First-principles data

* Fe2GaTe in P-62m: DFT-r2SCAN E_f 0.1 eV per atom
* Ni3Sb in P-4m2: DFT-r2SCAN shear elastic modulus 33 GPa, Young's modulus 85 GPa
* Ta4WGeB2(001) in I4/mcm: DFT-r2SCAN workfunction 4.5 eV
* TaPd2 in Immm, v_Pd[0] defect: DFT (LDA) vacancy-induced Δμ_tot 0.00 μ_B
* BaScSiO4F in C2/c: DFT-HSE06 calculated energy gap 5.8 eV
* PbSc2O4 in Pnma: DFT-HSE06 calculated energy gap 3.6 eV
* SnIrBr5 in C2/m, (021) surface: DFT-r2SCAN E_vac − E_VBM 5.9 eV
* CaTiN2 in I-42d: DFT-r2SCAN atomic volume 14 Å3/atom [experimental value: CaTiN2 (Pmmn): volume 13.41 Å³/atom (293 K, diffraction)]